{"formula": "NaTm(SO4)2", "sg": "P21/m", "xc": "DFT-r2SCAN", "dω/dP of the highest-frequency phonon [cm-1/GPa]": 7.8, "Gruneisen parameter of the highest phonon mode": 0.22, "min. Grüneisen γ (modes ≥ 50 cm-1)": -2.1, "bulk modulus (K) [GPa]": 36}
{"formula": "Al2SbAs", "sg": "I-42d", "xc": "r2SCAN+rVV10", "dω/dP of the highest-frequency phonon [cm-1/GPa]": 5.7, "Gruneisen parameter of the highest phonon mode": 1.03, "min. Grüneisen γ (modes ≥ 50 cm-1)": -1.4, "bulk modulus (K) [GPa]": 66}
{"formula": "1T-molybdenum(IV) sulfide", "xc": "r2SCAN+rVV10", "dω/dP of the highest-frequency phonon [cm-1/GPa]": 2.0, "Gruneisen parameter of the highest phonon mode": 0.20, "min. Grüneisen γ (modes ≥ 50 cm-1)": 0.2, "bulk modulus (K) [GPa]": 40, "measured": "MoS2 (P63/mmc): bulk modulus = 53.4 GPa (powder, energy-dispersive synchrotron XRD in a diamond anvil cell)"}
{"formula": "AgCdCuGeSe4", "sg": "I-4, tetragonal", "xc": "r2SCAN+rVV10", "dω/dP of the highest-frequency phonon [cm-1/GPa]": 5.7, "Gruneisen parameter of the highest phonon mode": 1.31, "min. Grüneisen γ (modes ≥ 50 cm-1)": -0.3, "bulk modulus (K) [GPa]": 62}
{"formula": "CaNbO4", "sg": "P-1, triclinic", "xc": "DFT-r2SCAN", "dω/dP of the highest-frequency phonon [cm-1/GPa]": 7.2, "Gruneisen parameter of the highest phonon mode": 0.64, "bulk modulus (K) [GPa]": 87}
{"formula": "Y3WB7", "sg": "Cmcm", "xc": "DFT-r2SCAN", "dω/dP of the highest-frequency phonon [cm-1/GPa]": 5.1, "Gruneisen parameter of the highest phonon mode": 1.17, "min. Grüneisen γ (modes ≥ 50 cm-1)": 0.62, "bulk modulus (K) [GPa]": 177}
{"formula": "BaZnO2 (barium zincate)", "sg": "P3121, trigonal", "xc": "DFT-r2SCAN", "dω/dP of the highest-frequency phonon [cm-1/GPa]": 8.8, "Gruneisen parameter of the highest phonon mode": 1.30, "min. Grüneisen γ (modes ≥ 50 cm-1)": -0.1, "bulk modulus (K) [GPa]": 93}
{"formula": "NdCrGe3", "sg": "P63/mmc", "xc": "DFT-r2SCAN", "dω/dP of the highest-frequency phonon [cm-1/GPa]": 7.1, "Gruneisen parameter of the highest phonon mode": 1.99, "min. Grüneisen γ (modes ≥ 50 cm-1)": 1.0, "bulk modulus (K) [GPa]": 81}
{"formula": "Heusler Co2FeGe", "sg": "Fm-3m, cubic", "xc": "DFT-r2SCAN", "dω/dP of the highest-frequency phonon [cm-1/GPa]": 2.6, "Gruneisen parameter of the highest phonon mode": 2.18, "min. Grüneisen γ (modes ≥ 50 cm-1)": 2.0, "bulk modulus (K) [GPa]": 210}
{"formula": "Ca2GeO4 (calcium orthogermanate)", "sg": "Pnma, orthorhombic", "xc": "DFT-r2SCAN", "dω/dP of the highest-frequency phonon [cm-1/GPa]": 6.2, "Gruneisen parameter of the highest phonon mode": 0.76, "min. Grüneisen γ (modes ≥ 50 cm-1)": -1.3, "bulk modulus (K) [GPa]": 92}
{"formula": "full-Heusler Fe2SiV", "xc": "DFT-r2SCAN", "dω/dP of the highest-frequency phonon [cm-1/GPa]": 3.2, "Gruneisen parameter of the highest phonon mode": 1.88, "min. Grüneisen γ (modes ≥ 50 cm-1)": 1.74, "bulk modulus (K) [GPa]": 207}
{"formula": "Al2Mg2S3Te2", "sg": "P-3m1, trigonal", "xc": "r2SCAN+rVV10", "dω/dP of the highest-frequency phonon [cm-1/GPa]": 7.3, "Gruneisen parameter of the highest phonon mode": 0.44, "min. Grüneisen γ (modes ≥ 50 cm-1)": -0.8, "bulk modulus (K) [GPa]": 34}
{"formula": "FeLaSi", "sg": "P4/nmm, tetragonal", "xc": "DFT-r2SCAN", "dω/dP of the highest-frequency phonon [cm-1/GPa]": 5.6, "Gruneisen parameter of the highest phonon mode": 1.06, "min. Grüneisen γ (modes ≥ 50 cm-1)": 0.67, "bulk modulus (K) [GPa]": 61}
{"formula": "Mn5Si3-type Si3Zr5", "xc": "DFT-r2SCAN", "dω/dP of the highest-frequency phonon [cm-1/GPa]": 4.6, "Gruneisen parameter of the highest phonon mode": 1.66, "min. Grüneisen γ (modes ≥ 50 cm-1)": 0.0, "bulk modulus (K) [GPa]": 132}
{"formula": "ReO2", "sg": "Pbcn", "xc": "DFT-r2SCAN", "dω/dP of the highest-frequency phonon [cm-1/GPa]": 4.6, "Gruneisen parameter of the highest phonon mode": 1.66, "min. Grüneisen γ (modes ≥ 50 cm-1)": -0.16, "bulk modulus (K) [GPa]": 291}
{"formula": "Au3SnP7", "sg": "P21/m", "xc": "DFT-r2SCAN", "dω/dP of the highest-frequency phonon [cm-1/GPa]": 5.1, "Gruneisen parameter of the highest phonon mode": 1.04, "min. Grüneisen γ (modes ≥ 50 cm-1)": -0.1, "bulk modulus (K) [GPa]": 94}
{"formula": "AlIn3P4", "sg": "P-43m, cubic", "xc": "DFT-r2SCAN", "dω/dP of the highest-frequency phonon [cm-1/GPa]": 8.6, "Gruneisen parameter of the highest phonon mode": 1.62, "min. Grüneisen γ (modes ≥ 50 cm-1)": -1.4, "bulk modulus (K) [GPa]": 74}
{"formula": "Ba2MnS3", "sg": "Pnma", "xc": "r2SCAN+rVV10", "dω/dP of the highest-frequency phonon [cm-1/GPa]": 5.5, "Gruneisen parameter of the highest phonon mode": 0.83, "min. Grüneisen γ (modes ≥ 50 cm-1)": 0.6, "bulk modulus (K) [GPa]": 48}
{"formula": "CuGeHf", "sg": "I4/mmm, tetragonal", "xc": "DFT-r2SCAN", "dω/dP of the highest-frequency phonon [cm-1/GPa]": 3.0, "Gruneisen parameter of the highest phonon mode": 1.86, "min. Grüneisen γ (modes ≥ 50 cm-1)": 1.4, "bulk modulus (K) [GPa]": 147}
{"formula": "Al3Fe2Si", "sg": "Fd-3m, cubic", "xc": "DFT-r2SCAN", "dω/dP of the highest-frequency phonon [cm-1/GPa]": 5.2, "Gruneisen parameter of the highest phonon mode": 1.69, "min. Grüneisen γ (modes ≥ 50 cm-1)": 0.87, "bulk modulus (K) [GPa]": 134}
{"formula": "MgMnGe", "sg": "P4/nmm", "xc": "DFT-r2SCAN", "dω/dP of the highest-frequency phonon [cm-1/GPa]": 5.0, "Gruneisen parameter of the highest phonon mode": 1.29, "min. Grüneisen γ (modes ≥ 50 cm-1)": 0.7, "bulk modulus (K) [GPa]": 67}
{"formula": "Al4BaO7", "sg": "Pnma, orthorhombic", "xc": "DFT-r2SCAN", "dω/dP of the highest-frequency phonon [cm-1/GPa]": 5.1, "Gruneisen parameter of the highest phonon mode": 0.20, "bulk modulus (K) [GPa]": 38}
{"formula": "InNbO4 (indium niobate)", "sg": "P2/c, monoclinic", "xc": "DFT-r2SCAN", "dω/dP of the highest-frequency phonon [cm-1/GPa]": 4.8, "Gruneisen parameter of the highest phonon mode": 1.09, "min. Grüneisen γ (modes ≥ 50 cm-1)": -1.7, "bulk modulus (K) [GPa]": 181, "measured": "bulk modulus = 179 GPa (powder, synchrotron X-ray diffraction under pressure)"}
{"formula": "double perovskite Ca2O6ScTa", "xc": "DFT-r2SCAN", "dω/dP of the highest-frequency phonon [cm-1/GPa]": 4.8, "Gruneisen parameter of the highest phonon mode": 0.99, "min. Grüneisen γ (modes ≥ 50 cm-1)": 0.7, "bulk modulus (K) [GPa]": 169}
{"formula": "InMg2", "sg": "P-62m, hexagonal", "xc": "DFT-r2SCAN", "dω/dP of the highest-frequency phonon [cm-1/GPa]": 8.1, "Gruneisen parameter of the highest phonon mode": 1.57, "min. Grüneisen γ (modes ≥ 50 cm-1)": 0.8, "bulk modulus (K) [GPa]": 46}
{"formula": "cattierite (cobalt disulfide)", "xc": "DFT-r2SCAN", "dω/dP of the highest-frequency phonon [cm-1/GPa]": 2.1, "Gruneisen parameter of the highest phonon mode": 0.57, "min. Grüneisen γ (modes ≥ 50 cm-1)": 0.32, "bulk modulus (K) [GPa]": 117, "measured": "bulk modulus = 94 GPa (X-ray diffraction in a diamond anvil cell)"}
{"formula": "CuO7Si2Sr2", "sg": "P-421m, tetragonal", "xc": "DFT-r2SCAN", "dω/dP of the highest-frequency phonon [cm-1/GPa]": 6.0, "Gruneisen parameter of the highest phonon mode": 0.56, "min. Grüneisen γ (modes ≥ 50 cm-1)": -2.9, "bulk modulus (K) [GPa]": 96}
{"formula": "Ca2MoO5", "sg": "C2, monoclinic", "xc": "DFT-r2SCAN", "dω/dP of the highest-frequency phonon [cm-1/GPa]": 0.8, "Gruneisen parameter of the highest phonon mode": 0.08, "min. Grüneisen γ (modes ≥ 50 cm-1)": -0.3, "bulk modulus (K) [GPa]": 78}
{"formula": "Al8Fe4Hf", "sg": "I4/mmm, tetragonal", "xc": "DFT-r2SCAN", "dω/dP of the highest-frequency phonon [cm-1/GPa]": 5.0, "Gruneisen parameter of the highest phonon mode": 1.52, "min. Grüneisen γ (modes ≥ 50 cm-1)": 0.82, "bulk modulus (K) [GPa]": 131}
{"formula": "hexagonal zinc(II) sulfide", "xc": "DFT-r2SCAN", "dω/dP of the highest-frequency phonon [cm-1/GPa]": 6.0, "Gruneisen parameter of the highest phonon mode": 1.39, "min. Grüneisen γ (modes ≥ 50 cm-1)": -1.1, "bulk modulus (K) [GPa]": 78, "measured": "bulk modulus = 76.4 GPa (single crystal)"}
{"formula": "Sb4Ta5", "sg": "I4/m, tetragonal", "xc": "DFT-r2SCAN", "dω/dP of the highest-frequency phonon [cm-1/GPa]": 2.6, "Gruneisen parameter of the highest phonon mode": 1.37, "min. Grüneisen γ (modes ≥ 50 cm-1)": 0.6, "bulk modulus (K) [GPa]": 110}
{"formula": "half-Heusler BiNiY", "xc": "DFT-r2SCAN", "dω/dP of the highest-frequency phonon [cm-1/GPa]": 4.0, "Gruneisen parameter of the highest phonon mode": 1.93, "min. Grüneisen γ (modes ≥ 50 cm-1)": 1.9, "bulk modulus (K) [GPa]": 88}